1. Zn5S2Te3 in R3m: Stillinger-Weber (force field) volume per atom 25.0 A^3/atom
2. Al2Ga5InN8 in P-42m: MACE-MPA-0 (machine-learned potential) volume per atom 11.9 A^3/atom
3. SnZrTe4 in P-3m1: LDA volume per atom 28.8 A^3/atom
4. B2 FeCo: MACE-MPA-0 (machine-learned potential) volume per atom 11.7 A^3/atom [experiment: volume 11.66 Å³/atom (diffraction)]